DFT results

CsH2PO4 (P21/m), -4.5% uniaxial strain along [001] by PET-MAD-S 1.6 (machine-learned potential) => cell volume per atom 14.2 A^3/atom [experiment: unstrained CsH2PO4 (P21/m): volume = 14.67 Å³/atom (diffraction)]
Pb₃HfNb₂O₉ (Cmmm, orthorhombic), (001)-plane biaxial strain: -0.5% by PBEsol => cell volume per atom 13.3 A^3/atom
cubic diamond (carbon) by PET-OMat-S (machine-learned potential) => cell volume per atom 5.7 A^3/atom [experiment: volume = 5.67 Å³/atom (293 K, diffraction)]
B2 ZrRu, at p = 5 GPa by RPBE => cell volume per atom 17.3 A^3/atom [experiment: ZrRu (Pm-3m) at ambient pressure: volume = 17.21 Å³/atom (diffraction)]
TiMoAl₆ (C2/m, monoclinic) by r2SCAN => cell volume per atom 15.1 A^3/atom
ruthenium (Fm3̄m, cubic) by PBEsol => cell volume per atom 13.4 A^3/atom [experiment: Ru (P63/mmc): volume = 13.55 Å³/atom (diffraction)]
InScN2 (C2/m) by PET-OMAD-S (machine-learned potential) => cell volume per atom 11.9 A^3/atom
BiTe₃ (R3m, rhombohedral) by GFN1-xTB (tight binding) => cell volume per atom 27.8 A^3/atom
anatase titanium dioxide, (001)-plane biaxial strain: -1% by PET-OMat-S (machine-learned potential) => cell volume per atom 11.7 A^3/atom [experiment: unstrained TiO2 (I41/amd): volume = 11.36 Å³/atom (diffraction)]
cubic silver niobate by MACE-MPA-0 (machine-learned potential) => cell volume per atom 13.1 A^3/atom [experiment: AgNbO3 (Pbcm): volume = 12.15 Å³/atom (292 K, diffraction)]
pyrochlore AgTaO3 (Fd-3m) by PBEsol => cell volume per atom 14.1 A^3/atom [experiment: AgTaO3 (R3c): volume = 12.10 Å³/atom (diffraction)]
PdSeS (Pca2₁, orthorhombic), (001)-plane biaxial strain: +2% by rev-vdW-DF2 => cell volume per atom 19.9 A^3/atom